First-principles data

Task: estimate the optPBE-vdW result for rhombohedral NaLaIn2I6 (sodium lanthanum indium iodide) in R3, No. 146.
Answer: formation energy -1.37 eV per atom

Q: What does DFT-PBEsol give for monoclinic Cu2GeS3 in Cc?
A: The formation energy is -0.37 eV per atom.
Experimentally, Cu2GeS3 (Cc) has a formation enthalpy of -214 kJ/mol, or -0.369 eV per atom (by electromotive force measurements).

Q: What does r2SCAN+rVV10 give for cubic Ir3GaC (iridium gallium carbide) in Pm-3m, No. 221?
A: The formation energy is 0.36 eV per atom.

Q: What does DFT-r2SCAN give for tetragonal ScNbO4 (scandium niobium oxide) in P-4m2, No. 115?
A: The formation energy is -3.27 eV per atom.

Task: estimate the PET-OMat-S (machine-learned potential) result for hexagonal Ta2MoTe6 (tantalum molybdenum telluride) in P-6m2, No. 187 (remark: doubtful: it includes the strain energy of another functional's geometry).
Answer: formation energy -0.31 eV per atom

Q: What does PET-OMat-S (machine-learned potential) give for orthorhombic intermetallic Ba6Zn2AgIn3 in Immm, No. 71?
A: The formation energy is -0.30 eV per atom.

Q: What does PET-OMat-S (machine-learned potential) give for tetragonal intermetallic MoWIr4Cd2 in P4/mmm, No. 123?
A: The formation energy is -0.14 eV per atom.

Q: What does PET-OMat-S+D3(BJ) (machine-learned potential) give for monoclinic Sb2Ga2S5Se in C2, No. 5?
A: The formation energy is -0.44 eV per atom.

Task: estimate the DFT-r2SCAN result for IrCu2Al4 in Cmmm.
Answer: formation energy -0.53 eV per atom

Q: What does MACE-MPA-0 (machine-learned potential) give for orthorhombic intermetallic Ir3Fe3Pt in Cmcm, No. 63?
A: The formation energy is -0.04 eV per atom.

Task: estimate the DFT-r2SCAN result for tetragonal Sn4SSe3 in P4/mmm, No. 123 (remark: doubtful: it includes the strain energy of another functional's geometry).
Answer: formation energy -0.41 eV per atom

Q: What does DFT-HSE06 give for orthorhombic Sc5AsO4 in Immm, No. 71?
A: The formation energy is -2.44 eV per atom.

Q: What does DFT-r2SCAN give for trigonal intermetallic CaYAu2Sn2 in P-3m1, No. 164?
A: The formation energy is -0.80 eV per atom.

Task: estimate the DFT-PBEsol result for trigonal MnHfSb2 (manganese hafnium antimonide) in P-3m1, No. 164.
Answer: formation energy -0.25 eV per atom

Q: What does SevenNet-0 (machine-learned potential) give for Na2MgCdF6 in R3?
A: The formation energy is -2.78 eV per atom.

Q: What does DFT-HSE06 give for monoclinic AgCd2GaTe4 (silver cadmium gallium telluride) in Pm, No. 6 (remark: doubtful: it includes the strain energy of another functional's geometry)?
A: The formation energy is -0.43 eV per atom.